Simulation summary

r2SCAN+D4 gives monoclinic In2 Po5 (C2/m) a formation energy per atom of -0.22 eV atom⁻¹.
PBE0@PBE gives a two-dimensional crystal of ordered W₀.₅Mo₀.₅TeS₀.₅Se₀.₅ (remark: doubtful) an ionization energy of 5.59 eV.
PBEsol predicts that tetragonal Cr1 Ge1 O4 (I4₁md) has a net magnetization of 0.33 Bohr magnetons per atom.
HSE06 predicts that the (110) surface of VPt4Pd2 (C2/m) (3.5 Å film) has a density of states within about 0.2 eV of the Fermi energy of 0.375 states/eV per atom.
PET-OMat-S (machine-learned potential) gives the (010) surface plane of orthorhombic Mo2 Ta1 W1 (Immm) (4.5 Å thick) a specific surface energy of 2.75 J/m2.
PBEsol gives Fe3Co2 (P4/mmm) a cell length a of 2.805 Å, a unit-cell edge length c of 14.00 Å, a density ρ of 8.609 g/cm³, an average nearest-neighbour interatomic distance of 2.425 Å and a minimum nearest-neighbour distance of 2.420 Å.
PET-OMat-S (machine-learned potential) gives orthorhombic ordered MgGa₂Sn₀.₅Ge₀.₅N₄ (Amm2) a bulk modulus B of 140 GPa.
LDA predicts that rhombohedral Bi1 Ga1 Sn1 Te1 (R3m) (remark: without LO-TO splitting) has a highest phonon wavenumber at q = 0 (without LO–TO splitting) of 239 cm^-1.
HSEsol predicts that orthorhombic Br1 Cs4 F1 H2 (Pmmm) (remark: doubtful) has a hole conductivity effective mass (directional harmonic mean) of 0.851 m_e.
HSE06 predicts that cubic H8 Np1 Y3 (Pm3̄m) (remark: not the ground state; doubtful: the cells may be in different spin or electronic states, so their differences needn't come from the stated change) has a net magnetization of 0.30 Bohr magnetons per atom.
r2SCAN+D3(BJ) gives a W substitutional on Ti in tetragonal O4 Sn2 Ti1 (P4₂/mbc) (1 of 4 replaced) (remark: doubtful) a total magnetic moment per cell of 0.500 μB and a maximum local spin moment of 0.190 μB.
PET-OMat-S (machine-learned potential) predicts that tetragonal Cu1 Ge1 Si1 Ti1 (P4/nmm) has a G_H of 73.50 GPa, a VRH Young's modulus of 183.8 GPa, a c11 of 204.6 GPa, a c12 of 113.4 GPa, a c13 of 77.80 GPa and a c33 of 171.9 GPa.
HSEsol predicts that YScAsTe (R3m) has a density of states within about 0.2 eV of the Fermi energy of 0.449 states/eV per atom and a mean Fermi velocity ⟨v_F⟩ of 4.293 10⁵ m/s.
PBEsol gives the (100) surface plane of tetragonal Hf1 Nb2 Si2 (P4/mbm) (6.8 Å thick) a density of states within about 0.2 eV of the Fermi energy of 1.051 states/eV per atom.
HISS+SOC predicts that a two-dimensional crystal of rhombohedral ordered Hf₀.₂₅Zr₀.₇₅Se₂ (R3̄m) (layer count 3) has an electron affinity of 5.16 eV.
HSE06 predicts that the (101̄0) surface plane of trigonal Cl1 Cs3 F2 (P3̄m1) (15.2 Å thick) has a calculated electronic band gap of 5.37 eV.
r2SCAN predicts that tetragonal Al1 Cu1 Ga4 (I4/mcm) has a formation energy per atom of 0.00 eV atom⁻¹.
PBEsol+D3(BJ) predicts that a neutral missing Mg atom (site 2 of 2) in rhombohedral Cd1 Mg2 O6 Te1 (R3) (40-atom host supercell, chemical potentials taken from the elemental phases) (remark: doubtful: it includes the strain energy of another functional's geometry) has an E_form of 9.25 eV.
LDA gives a neutral Sc interstitial in Sc3IrO7 (C2221) (44-atom cell) (remark: not the ground state) a density of states within about 0.4 eV of the Fermi energy of 0.382 states/eV per atom, a degree of spin polarisation around E_F of -28.62 %, a total magnetic moment per cell of 4.605 μB and a maximum local spin moment of 0.799 μB.
PBEsol gives tetragonal Ca5 Ga1 (P4/mmm) a calculated electronic band gap of 0.00 eV.
r2SCAN+rVV10 predicts that Mn substituting for Al (site 1 of 3) in TiAl2 (Cmmm) (1 in 24) (remark: doubtful: it includes the strain energy of another functional's geometry) has a ΔE_sub of 0.37 eV.
r2SCAN predicts that triclinic Lu1 S4 Sc5 Se4 (P1̄) has a mean Lu–neighbor distance (6 nearest neighbors) of 2.691 Å.
r2SCAN+D3(BJ) predicts that the (112̄0) surface plane of rhombohedral In1 S1 Sc2 (R3̄m) (7.1 Å thick) has a specific surface energy of 1.41 J/m2.
Measurements on bulk Ir1 Sb2 (P21/c) find a band gap of 0.98 eV (polycrystal, from high-temperature transport measurements). SCAN+rVV10 predicts that the (010) surface plane of monoclinic Ir1 Sb2 (P2₁/c) (6.6 Å thick) has a calculated electronic band gap of 0.24 eV.